Computed values

VCrAs2 [Pmc2_1] / DFT (r2SCAN) / theoretical energy gap: 0.00 eV
Y2Cu2Se [R-3m] / r²SCAN+D4 / theoretical energy gap: 0.00 eV
LuZn3P3 [P6_3/mmc] / hybrid DFT (HSE06) / theoretical energy gap: 0.99 eV
Cs3AuGe4 [Pmmn] / DFT (r2SCAN) / theoretical energy gap: 1.10 eV
ilmenite-type CuVO3 [R-3] / r²SCAN+U / theoretical energy gap: 1.07 eV
ScB3O6 [Ibam] / DD-r²SCANH / theoretical energy gap: 7.47 eV
rock-salt SrPo / r²SCAN+rVV10 / theoretical energy gap: 1.91 eV
ScZr2N3 [I4/mmm] / DFT (r2SCAN) / theoretical energy gap: 0.00 eV
Sr5Bi2O2 [P4/mmm] / r²SCAN+rVV10 / theoretical energy gap: 0.96 eV
SnSb2O5 [Pnma] / r²SCAN+rVV10 / theoretical energy gap: 1.62 eV
Ca2SeBr2 [P-3m1] / HSE06+D3 / theoretical energy gap: 4.19 eV
Y3Sc2Al3O12 [Ia-3d] / hybrid DFT (HSE06) / theoretical energy gap: 6.14 eV [lab value: band gap = 6.0 eV (garnet, 298 K)]
Ba3Lu4O9 [R3] / an optimally tuned hybrid with spin-orbit coupling / theoretical energy gap: 5.74 eV [lab value: band gap = 5.64 eV (powder, diffuse reflectance)]
BaPtBi [P-6m2] / DFT (r2SCAN) / theoretical energy gap: 0.00 eV
In3AlO6 [R-3] / hybrid DFT (HSE06) / theoretical energy gap: 3.34 eV
CuV5O12 [C2] / r²SCAN+U / theoretical energy gap: 0.21 eV